DFT results

crystal & space group & case & functional & remark & result & measured \\
\hline
tetragonal MoReO$_6$ & P4mm & - & PBE & - & density of states within about 0.2 eV of the Fermi level 0.178 states/eV per atom; shear modulus (Hill average) 92.26 GPa; Young's modulus (Hill average) 236.0 GPa; elastic constant C11 344.0 GPa; elastic constant C12 210.4 GPa; elastic constant C13 103.1 GPa & - \\
monoclinic SnGeTe$_2$ & C2/m & -1.5% (100) biaxial strain & r2SCAN & - & energy relative to the unstrained cell 2.834 meV/atom; mean in-plane stress, positive in tension -1.001 GPa & - \\
tetragonal Cd$_2$MgBaO$_4$ & P4/mmm & - & MACE-MPA-0 (machine-learned potential) & - & volume 15.6 Å³/atom & - \\
CoFe & Pm-3m & +3% uniaxial strain along [111] & MACE-MPA-0 (machine-learned potential) & - & volume 11.9 Å³/atom & unstrained CoFe (Pm-3m): volume 11.66 Å³/atom (diffraction) \\
tetragonal SnSi$_3$ & P$\bar{4}$m2 & at the lattice parameters of GeSi$_3$ & r2SCAN & - & shear modulus (Hill average) 50.98 GPa; Young's modulus (Hill average) 135.1 GPa; elastic constant C11 208.9 GPa; elastic constant C12 73.74 GPa; elastic constant C13 103.8 GPa & - \\
Fe2TeO6 & P42/mnm & spins alternating (100) planes & PBEsol & - & net magnetic moment 0.00 μB/atom & - \\
trigonal GaAl$_2$NSb$_2$ & P3m1 & - & PBE+D3(BJ) & doubtful: it includes the strain energy of another functional's geometry & formation energy 0.12 eV/atom & - \\
orthorhombic Al$_3$In$_3$AsSb$_5$ & Pmm2 & +1% (001) biaxial strain & r2SCAN & - & energy relative to the unstrained cell 1.450 meV/atom; mean in-plane stress, positive in tension 0.746 GPa & - \\
tetragonal Cd$_2$Mg$_3$O$_5$ & I4/mmm & - & SevenNet-l3i5 (machine-learned potential) & - & volume 11.5 Å³/atom & - \\
monoclinic AlGaBP$_3$ & Cm & - & MACE-MPA-0 (machine-learned potential) & doubtful: it includes the strain energy of another functional's geometry & formation energy -0.14 eV/atom & - \\
2H-silver indium oxide & - & -3% (0001) biaxial strain & PBE & - & strain normal to the (0001) plane 1.610 % & - \\
MnVO3 & R-3 & at 3 GPa & PBE & - & change in volume -1.963 % & - \\
A15 trimolybdenum silicide & - & sheared by +4.5% between the [110] and [001] axes & LDA & doubtful & density of states within about 0.2 eV of the Fermi level 0.490 states/eV per atom & - \\
NbAs & I41md & -1% biaxial strain in the (110) plane & PW91 & - & volume 17.4 Å³/atom & unstrained NbAs (I41md): volume 17.39 Å³/atom (diffraction) \\
rhombohedral InSbO$_2$ & R$\bar{3}$m & - & PBEsol & doubtful & density of states within about 0.2 eV of the Fermi level 0.084 states/eV per atom & - \\
rhombohedral SnAlLi$_5$Ag & R3m & uniaxial strain ε = -2.4% along [0001] & PBEsol & - & lattice constant a 4.560 Å; lattice constant c 21.71 Å; density 3.672 g/cm³; mean distance to the nearest neighbour 2.682 Å; shortest distance from Al to its first shell of neighbours 2.597 Å; longest distance from Al to its first shell of neighbours 2.786 Å & - \\